Calculated properties

Mg2CrWO6 in P1 by r2SCAN+U -> incompressibility 196 GPa
Cs2Rb3Sr2Ta2O8F3 in C2 by r2SCAN meta-GGA -> incompressibility 34 GPa
AgIrO2 in R-3m by r2SCAN meta-GGA -> theoretical density 10.37 g/cc, decomposition energy (negative if stable) 220 meV/atom, cohesive energy Ec 4.41 eV per atom
W2O4(P2O7) in Pnma by HSE06 hybrid DFT -> calculated bandgap 4.5 eV
HfTi2Al2N2 in P-3m1 by r2SCAN meta-GGA -> mean atomic volume 13 Å³ per atom
Zn12TlSn12As6P17 in P1 by r2SCANh -> formation energy -0.2 eV per atom
LaSi2N3Cl2 in R32, (0001) surface by r2SCAN meta-GGA -> surface energy γ 0.1 J m⁻²
Sr3Cd2As2Se2 in Pnnm by HSE06 hybrid DFT -> calculated direct gap Eg^dir 1.79 eV, calculated band gap in the presence of spin-orbit coupling 1.70 eV
Bi14RuO24 in I-4 by r2SCAN meta-GGA (remark: the magnetic order is undecided) -> magnetic moment 0.1 μB/atom
orthorhombic zinc silicon nitride (110) surface by r2SCAN meta-GGA (remark: may be polar) -> surface energy γ 2.3 J m⁻²
Mo15N16 in Cm by r2SCAN meta-GGA -> theoretical density 8.71 g/cc, cohesive energy Ec 5.70 eV per atom, D(EF) 0.31 per eV per atom
33R-silicon carbide by HSE06 hybrid DFT -> calculated direct gap Eg^dir 4.61 eV, theoretical density 3.24 g/cc, decomposition energy (negative if stable) -157 meV/atom; vs measured: SiC (3C, F-43m): smallest direct gap = 6.0 eV (298 K); SiC (α (mainly 6H), P63mc): density = 3216 kg/m³ (ceramic, hot-pressed, Al-based sintering aid)
MnIn16GeAs6Se36 in P1 by r2SCAN+rVV10 -> theoretical density 5.41 g/cc, decomposition energy (negative if stable) 44 meV/atom, cohesive energy Ec 3.25 eV per atom
Bi5Ti2Ta15Nb2O54 in P1 by r2SCANh -> magnetic moment 0.0 μB/atom
RhZr4Te8 in P-3m1 by r2SCAN meta-GGA -> shear modulus μ 33 GPa, modulus of elasticity 80 GPa
NiRh3O8 in Fmmm by r2SCAN+U -> theoretical density 6.72 g/cc, decomposition energy (negative if stable) 42 meV/atom, D(EF) 0.37 per eV per atom
zinc silicate in R-3 by HSE06 hybrid DFT -> mean atomic volume 13 Å³ per atom; vs measured: volume = 12.52 Å³/atom (diffraction)
Li2MgZr2N4 in R-3m, neutral N vacancy by r2SCAN meta-GGA -> change in total supercell magnetisation on introducing a vacancy 0.00 Bohr magnetons
Cs3BiO in Cm by HSE06 hybrid DFT -> calculated direct gap Eg^dir 1.10 eV
ordered Na0.5Li0.5ZnGaSi3S3 in C2/m by r2SCAN+rVV10 -> mean atomic volume 21 Å³ per atom
La2TiVO6 in P21/c by r2SCAN meta-GGA -> formation energy -3.5 eV per atom
TlErTe2 in R-3m by HSE06 hybrid DFT (remark: 4f levels left out) -> calculated bandgap 1.0 eV
In3Ti8O17 in C2/m by r2SCAN meta-GGA -> shear modulus μ 49 GPa, modulus of elasticity 131 GPa
HfZr2CN2 in Immm by r2SCAN meta-GGA -> mean atomic volume 12 Å³ per atom